DFT results

VPd₇Ge₂ (vanadium palladium germanide) [I4/mmm]; PBEsol+DMFT; maximum PM-phase persistent d-shell moment 2.060 Bohr magnetons; largest equal-time local magnetic moment of any d shell 2.595 Bohr magnetons
intermetallic TiMo₂Mn [F4̄3m]; HSE06; computed E_gap 0.00 eV
AgSbSe [Pnma]; PBEsol; lowest optical phonon frequency at Γ (imaginary shown as negative) 16.52 1/cm
intermetallic VMnFeGa [F4̄3m]; PBEsol; net magnetization 0.23 μB per atom [experiment: VMnFeGa (alloy, disordered L2_1-type Heusler, Fe/Mn mixed 50:50, Fm-3m): saturation moment per atom = 0.23 μB (5 K, isothermal magnetization)]
Mg₃Al₂P₄ (magnesium aluminum phosphide) [C2/c]; DD-PBE0; computed minimum direct energy gap 2.124 eV; optical transition energy (median) 5.126 eV
lithium tantalate [P4/mbm]; GW (G0W0@PBE); computed E_gap 3.61 eV [experiment: LiTaO3 (R3c): band gap = 4.7 eV]
BaCdTiSe₄ (barium cadmium titanium selenide) [P2₁/m], biaxially strained by -1% in the (100) plane; HSE06; computed E_gap 2.26 eV
V2Sn [I4/mmm], +4.5% biaxial strain in the (001) plane; TPSS; computed E_gap 0.00 eV
Hf₅C₄N [Immm]; PBEsol (remark: without LO-TO splitting); highest optical phonon frequency at Γ 646 1/cm
SrMgSi₄ (strontium magnesium silicide) [P6/mmm]; PET-OMat-S (machine-learned potential); volume per atom 19.8 Å^3/atom
MgSrCaFeO₆ [F4̄3m]; PBEsol; lowest optical phonon frequency at Γ (imaginary shown as negative) -230.7 1/cm
NaLiCa₂Br₆ (sodium lithium calcium bromide) [R3], lattice parameters set to NaLiCa₂Cl₆ values; r2SCAN; computed E_gap 5.52 eV
intermetallic Pd₃Pb₄ [C2/m]; r2SCAN; near-Fermi-level density of states (DOS, window half-width ≈ 0.2 eV) 0.430 states/eV per atom
intermetallic TaCo₂ [Cmmm]; r2SCAN; near-Fermi-level density of states (DOS, window half-width ≈ 0.2 eV) 0.512 states/eV per atom
C₄F₆ [R3̄m], biaxially strained by +2% in the (0001) plane; PBEsol+D3(BJ); volume per atom 12.4 Å^3/atom
CsKGe2P2 [P3m1]; r2SCAN; absorption edge at α = 10 μm⁻¹ 2.075 eV; reflectance at 589 nm 32.10 %; real refractive index (589 nm) 3.540; extinction coefficient at 589 nm 0.494; real refractive index (193 nm) 1.416; extinction coefficient at 193 nm 1.821
In2GaAlN4 [Amm2], +1% uniaxial strain along [100], other dimensions held; AK13; absorption edge at α = 10 μm⁻¹ 2.957 eV; reflectance at 589 nm 18.41 %; real refractive index (589 nm) 2.474; extinction coefficient at 589 nm 0.246; real refractive index (193 nm) 2.340; extinction coefficient at 193 nm 1.084
Sc₅Co₄Sb (scandium cobalt antimonide) [P4/mmm]; HSE06 (remark: doubtful: it relaxed to a cell whose proportions differ from the given one's by over 8%); volume per atom 17.9 Å^3/atom
SrH₄O₂Br₂ [C2/m]; HSE06+BSE; 589 nm refractive index with excitonic contributions included 1.729
TiBiO₃ (titanium bismuth oxide) [R3̄c]; PBEsol; volume per atom 11.9 Å^3/atom
C₂N₂Te [Cmce], at 4.5 GPa; HSE06+D3; average electron effective mass 0.75 m₀
TeSe₃O [P1]; WC; computed E_gap 1.02 eV
Ga₄NPAs₂ [P4̄m2]; HSE06; absorption edge at α = 10 μm⁻¹ 2.383 eV; reflectance at 589 nm 29.23 %; real refractive index (589 nm) 3.319; extinction coefficient at 589 nm 0.326; real refractive index (193 nm) 2.013; extinction coefficient at 193 nm 2.735
3R-indium monoselenide, biaxially strained by -1.2% in the (101̄0) plane; r2SCAN+D3(BJ); volume per atom 29.0 Å^3/atom
LaYScAlO6 [R3], -0.5% uniaxial strain along [11-20]; r2SCAN (remark: doubtful); average electron effective mass 3.49 m₀
C₈H₈BrNO₂ [P2₁], strained +2.25% in shear between [100] and [010]; r2SCAN+D3(BJ) (remark: doubtful); average electron effective mass 4.33 m₀
NiCuPTe₂ [Cmc2₁], lattice parameters set to PtCuPTe₂ values; mBEEF; near-Fermi-level density of states (DOS, window half-width ≈ 0.2 eV) 0.453 states/eV per atom
In7AlSb8 [Amm2], -3% uniaxial strain along [010]; r2SCAN0; volume per atom 33.1 Å^3/atom
intermetallic Ti₂NbCo₃ [Amm2]; r2SCAN; net magnetization 0.70 μB per atom
intermetallic SrTiIrAl [F4̄3m]; PBEsol+DMFT; maximum PM-phase persistent d-shell moment 0.041 Bohr magnetons; largest equal-time local magnetic moment of any d shell 1.684 Bohr magnetons
zinc tin antimonide [I4̄2d], -3% biaxial strain parallel to (110), zero out-of-plane strain; HSE06; mean nearest-neighbour distance 2.637 Å; smallest first-neighbour distance of tin 2.768 Å; largest Sn–ligand distance in the first coordination shell 2.784 Å
C4H10N2O4 [P212121], -0.5% biaxial strain in the (001) plane; r2SCAN+D3(BJ); volume per atom 7.7 Å^3/atom [experiment: unstrained C4H10N2O4 (P212121): volume = 8.11 Å³/atom (diffraction)]